According to r2SCAN, La$_{6}$Ti$_{3}$O$_{2}$ (space group I4/mmm, tetragonal) (remark: without LO-TO splitting) has a highest phonon wavenumber at q = 0 (without LO–TO splitting) of 398 cm^-1. According to optB88-vdW, Cd$_{3}$Zn$_{2}$Te$_{5}$ (space group R3m, rhombohedral) has a calculated energy band gap of 0.56 eV. As measured, Zn0.40Cd0.60Te (alloy, F-43m) has a band gap of 1.84 eV (film, 4.5 K, exciton photoluminescence plus binding energy). According to PBEsol, RhPt (space group P4/nmm) has an average volume per atom of 14.3 Å³/atom. According to PBEsol, GeSi$_{2}$ (space group I-4m2, tetragonal) (-3% biaxial strain in the (001) plane, other dimensions held) has an E(ε) − E(0) of 25.50 meV per atom and an average in-plane stress (tensile positive) of -6.888 GPa. At the r2SCAN level, Nb$_{4}$C$_{3}$ (space group R3m, rhombohedral) shows an average volume per atom of 12.5 Å³/atom. At the GFN1-xTB (tight binding) level, In$_{5}$AlP$_{6}$ (space group P-4m2, tetragonal) shows an average volume per atom of 25.6 Å³/atom. According to HSE06, NbTa2C2 (space group R-3m) has an average volume per atom of 12.7 Å³/atom. At the PBEsol level, BaZn (space group Cmcm) shows a ΔE$_{f}$ of -0.15 eV atom⁻¹. At the r²SCAN+D3(BJ) level, MgGa$_{2}$Se$_{4}$ (space group P-42m, tetragonal) shows an orientationally averaged effective hole mass (harmonic average) of 0.814 m₀. At the HSE06 level, ScAgZnSn (space group Pmmm, orthorhombic) shows a ΔE$_{f}$ of -0.36 eV atom⁻¹. At the r2SCAN level, Cd$_{2}$SiGeN$_{4}$ (space group I-4, tetragonal) shows an orientationally averaged effective hole mass (harmonic average) of 1.092 m₀, a highest zone-center phonon frequency of the computed cell of 857.3 cm^-1 and a ΔH$_{mix}$ relative to CdGeN$_{2}$ (I-42d) and CdSiN$_{2}$ (I-42d) of 3.836 meV per atom. At the SOGGA level, Rh$_{2}$IrCu$_{3}$ (space group Amm2, orthorhombic) shows an average volume per atom of 12.6 Å³/atom. At the HSE06 level, CaRhN (space group P4$_{2}$/mmc, tetragonal) shows a lowest zone-centre optic mode frequency (negative when imaginary) of 98.07 cm^-1. According to PBEsol, alpha-LiAlO$_{2}$ has an average volume per atom of 8.0 Å³/atom. When LiAlO2 (P41212) is measured, the volume is 10.43 Å³/atom (345 K, diffraction). According to BEEF-vdW, In$_{2}$Ga$_{3}$As$_{4}$Sb (space group R3m, rhombohedral) has a ΔE$_{f}$ of -0.23 eV atom⁻¹. According to MACE-MPA-0+D3(BJ) (machine-learned potential), CaZrO3 (space group R-3c) has a ΔE$_{f}$ of -3.47 eV atom⁻¹. As measured, CaZrO3 (Pnma) has a formation enthalpy of -1767 kJ/mol (298 K, Kubaschewski's thermochemical tables). At the rVV10 level, Mo$_{2}$SSe$_{2}$Te (space group R3m, rhombohedral) (-1.2% biaxial strain in the (0001) plane) shows an E(ε) − E(0) of 3.781 meV per atom and an average in-plane stress (tensile positive) of -2.374 GPa. According to r2SCAN, Hf$_{3}$ZrSe$_{8}$ (space group C2/m, monoclinic) (remark: without LO-TO splitting) has a highest phonon wavenumber at q = 0 (without LO–TO splitting) of 243 cm^-1. At the r2SCAN level, WRu$_{3}$Cu$_{2}$ (space group P4/mmm, tetragonal) shows a density ρ of 12.69 g/cc, a mean nearest-neighbour (NN) spacing of 2.610 Å, an a of 2.748 Å, a unit-cell edge length c of 10.64 Å and a ⟨d⟩ from the Ru site to its 12 NNs of 2.670 Å. At the r2SCAN level, FeSeS (space group Pmn2$_{1}$, orthorhombic) (+2.25% shear strain between [010] and [001]) shows a mean nearest-neighbour (NN) spacing of 2.269 Å, a d$_{min}$(S–first shell) of 2.212 Å and a longest S–neighbour distance in the first coordination sphere of 2.403 Å. At the PET-OMAD-S+D3(BJ) (machine-learned potential) level, N (space group C2/c, monoclinic) (-2% uniaxial strain along [001]) (remark: doubtful: it relaxed to a cell whose proportions differ from the given one's by over 8%) shows an E(ε) − E(0) of -0.039 meV per atom and a σ (uniaxial, tension positive) of 0.019 GPa. According to SCAN+rVV10, Hf2Ti2Ru (space group R-3m) (on the lattice of Ti2Nb2Ru) has an electronic DOS in a window of about ±0.2 eV centered on the Fermi energy of 0.887 states/eV per atom. At the HSE06 level, LiHfIrSi (space group F-43m, cubic) shows a calculated min. direct gap of 3.089 eV. At the PBEsol level, La$_{2}$Rh (space group Fm-3m, cubic) (remark: without LO-TO splitting) shows a highest phonon wavenumber at q = 0 (without LO–TO splitting) of 105 cm^-1.